Calculated properties

La4Y2O9 [R3], +1% biaxial strain in the (0001) plane by r2SCAN (remark: without LO-TO splitting) → highest Γ-point phonon frequency 537 cm⁻¹
wurtzite copper(I) chloride, +1.6% strain applied along the [1-100] axis by PET-OMAD-S+D3(BJ) (machine-learned potential) (remark: without LO-TO splitting) → highest Γ-point phonon frequency 292 cm⁻¹ [measured: unstrained CuCl (F-43m): highest zone-centre phonon = 166 cm⁻¹ (4.2 K, inelastic neutron scattering)]
Ge3Si [P-3m1], +1.6% strain applied along the [0001] axis by RPBE (remark: without LO-TO splitting) → highest Γ-point phonon frequency 366 cm⁻¹
germanium telluride (GeTe), two-dimensional structure by CHGNet 0.3.0 (machine-learned potential) (remark: doubtful; without LO-TO splitting) → highest Γ-point phonon frequency 118 cm⁻¹
Cu6MoTi [Pmm2] by PET-OMAD-S (machine-learned potential) (remark: without LO-TO splitting) → highest Γ-point phonon frequency 274 cm⁻¹
wurtzite aluminum nitride [P63mc] by PBE (remark: without LO-TO splitting) → highest Γ-point phonon frequency 708 cm⁻¹ [measured: AlN (F-43m): highest zone-centre phonon = 646 cm⁻¹ (film, infrared spectroscopic ellipsometry)]
AgNi [P-6m2] by LDA (remark: without LO-TO splitting) → highest Γ-point phonon frequency 255 cm⁻¹
NbOSe [Cmmm] by SevenNet-0 (machine-learned potential) (remark: without LO-TO splitting) → highest Γ-point phonon frequency 466 cm⁻¹
Cd2Zr [I4/mmm], +3% equibiaxial strain in (001) by PBE (remark: without LO-TO splitting) → highest Γ-point phonon frequency 141 cm⁻¹
TaSTe, two-dimensional structure, +4% equibiaxial in-plane strain by PBE (remark: without LO-TO splitting) → highest Γ-point phonon frequency 294 cm⁻¹
Mo2S3Se [P3m1], +1.2% shear strain between [11-20] and [0001] by GFN1-xTB (tight binding) (remark: doubtful: it relaxed to a cell whose proportions differ from the given one's by over 8%; without LO-TO splitting) → highest Γ-point phonon frequency 398 cm⁻¹
CsCl-type ruthenium aluminide, +1.5% equibiaxial strain in (111) by PBEsol (remark: without LO-TO splitting) → highest Γ-point phonon frequency 333 cm⁻¹